First-principles data

1. CdAg2GeS2TeSe (P1, no. 1): HSE06 hybrid DFT calculated density 5.341 g/cm3, mean distance to the closest neighbouring atom 2.422 Å, lattice parameter a 5.857 Å, unit-cell edge length b 5.869 Å, length of lattice vector c 7.304 Å, average distance d_avg from Te to the 4 nearest atoms 2.751 Å
2. IrVGe (F-43m, no. 216): CAM-B3LYP computed band gap 3.9 eV
3. Pd3CaB (P4mm, no. 99): PET-OMat-S (machine-learned potential) (remark: without LO-TO splitting) highest optical phonon frequency at Γ 472 1/cm
4. B7P2As3Sb2 (R3m, no. 160): r2SCAN meta-GGA electron effective mass 0.32 mₑ
5. Zn6HgSe3Te4 (R3m), on the lattice of Cd6HgSe3Te4: MACE-MPA-0 (machine-learned potential) (remark: without LO-TO splitting) highest optical phonon frequency at Γ 159 1/cm
6. rocksaline MoMgN2, (0001) in-plane biaxial strain of +3%, no out-of-plane cell relaxation: HSE12 computed band gap 0.9 eV
7. ordered BaSi0.5Ge0.5 (Amm2, no. 38): r2SCAN meta-GGA formation energy per atom -0.6 eV atom⁻¹
8. CaAu2GaAl (I-4m2): PET-OMAD-S (machine-learned potential) compression modulus 78 GPa
9. Zr3MoN4 (Pmm2): rVV10 (remark: doubtful: it includes the strain energy of another functional's geometry) formation energy per atom -1.4 eV atom⁻¹
10. Ni3Cu2La (P6/mmm, no. 191): DFT-LDA near-Fermi-level density of states (DOS, window half-width ≈ 0.2 eV) 0.561 states/eV per atom
11. Ba3In2As3P (C2), at 1 GPa: HSE06 hybrid DFT lowest zone-centre optic mode frequency (negative when imaginary) 42.18 1/cm
12. ordered GaSb0.2As0.8 (I-4m2, no. 119): r2SCAN+D4+SOC formation energy per atom -0.4 eV atom⁻¹
13. W3MoSe4Te4 (Pmm2): HSE12s computed band gap 1.2 eV
14. rock salt YSb: DFT (PBEsol) νH 0.263, polycrystalline longitudinal elastic wave velocity vl 4.348 km s⁻¹, transverse elastic wave velocity in the polycrystal 2.466 km s⁻¹, Debye temperature (elastic) 267.0 K
15. Ru3Cr (Pm-3m, no. 221): DFT (PBEsol) near-Fermi-level density of states (DOS, window half-width ≈ 0.2 eV) 1.049 states/eV per atom, average band velocity magnitude at EF 4.476 10⁵ m/s
16. PbMg2SiAs4 (I-4, no. 82): BEEF-vdW Debye temperature (elastic) 248.8 K
17. Sn2Cs2Te5S (P1, no. 1): r2SCAN meta-GGA computed band gap 1.0 eV
18. CSi2Ge2 (Cm): HSE12s average volume per atom 17 Å3/atom
19. Ti2B (R3m, no. 160): r2SCAN meta-GGA average volume per atom 13 Å3/atom
20. Ga4La4O4Se3S5 (Pm, no. 6): HSE06 hybrid DFT directionally averaged hole effective mass (harmonic mean) 2.389 mₑ, Voigt–Reuss–Hill shear modulus 36.54 GPa, isotropic Young's modulus in the Voigt–Reuss–Hill (VRH) scheme 94.91 GPa, highest phonon frequency at q = 0 for the cell used in the calculation 696.1 1/cm, formation energy referenced to the Pbcm phases of LaGaOS2 and LaGaOSe2 8.576 meV/atom, νH 0.299
21. TaLaO4 (I4_1/a, no. 88), at 1.5 GPa: DFT (PBEsol) lowest zone-centre optic mode frequency (negative when imaginary) 55.68 1/cm, average high-frequency dielectric constant 4.603, orientationally averaged refractive index in the long-wavelength limit 2.146, optical anisotropy Δn (ne − no) -0.035; vs lab value: TaLaO4 (monoclinic P21/c) at ambient pressure: electronic permittivity = 4.63 (ceramic, 300 K, infrared reflectivity fit)
22. ordered ZnS0.75Se0.25 (Cm, no. 8): DFT (PBEsol) static dielectric constant κ 9
23. Cd4S2SeTe (P-4m2, no. 115): DD-r2SCANH+SOC computed direct gap Eg,dir 1.579 eV
24. Rb2VF4 (I4/mmm), +1% biaxial strain in the (001) plane, other dimensions held: LC-ωPBE maximum local spin moment 2.446 μB, strain energy Es 1.270 meV/atom, average in-plane stress (tensile positive) 1.125 GPa